TaCoCuAl in P4mm by DFT-PBE -> formation energy from the elements -0.2 eV/atom
SnMoSe₄ in I4̄ by DFT-PBEsol -> lowest q = 0 optical phonon frequency ν_opt (minus sign if imaginary) 16.97 cm⁻¹
BaPbW₂O₈ in I4̄ by rSCAN -> formation energy from the elements -2.5 eV/atom
L12 YPt3 in Pm-3m, +2% biaxial strain in the (001) plane, other dimensions held by DFT-PBEsol (remark: without LO-TO splitting) -> highest optical phonon frequency at Γ 188 cm⁻¹
rock-salt hafnium(IV) carbide in Fm3̄m by DFT-PBEsol -> DOS near EF (about ±0.4 eV) 0.149 states/eV per atom, Voigt–Reuss–Hill shear modulus 190.1 GPa, Hill Young's modulus EH 457.1 GPa, second-order elastic constant C11 548.0 GPa, second-order elastic constant C12 109.6 GPa, second-order elastic constant C44 172.8 GPa; vs observed: shear modulus = 179 GPa (rock salt), Young's modulus = 461 GPa (room-temperature experiment of Brown et al. 1966), C11 = 500 GPa, C12 = 114 GPa (B1 NaCl, 298 K), C44 = 180 GPa
monoclinic hafnium(IV) oxide in P2₁/c by DFT-PBEsol -> compression modulus 203 GPa; vs observed: bulk modulus = 195 GPa (X-ray diffraction under pressure)
cobalt monogermanide in Pm3̄m by DFT-r2SCAN -> magnetic moment 0.5 μB/atom
B1 sodium fluoride by DFT-PBE -> compression modulus 46 GPa; vs observed: bulk modulus = 46.5 GPa (NaCl structure, 298 K, adiabatic)
magnesium germanium nitride in I4̄2d by DFT (LDA) -> lowest q = 0 optical phonon frequency ν_opt (minus sign if imaginary) 253.3 cm⁻¹, mean electronic dielectric constant ε∞ 5.015, zero-frequency electronic refractive index (directional average) 2.239, ne − no 0.082
dipotassium peroxide in P6₃/mmc by DFT (LDA) -> theoretical Eg 2.4 eV
Lu2InN3 in P-3m1 by PET-MAD-S 1.6 (machine-learned potential) -> volume 13 Å3/atom
β-strontium dibromide in Fm3̄m by PBE0@PBE -> theoretical Eg 6.1 eV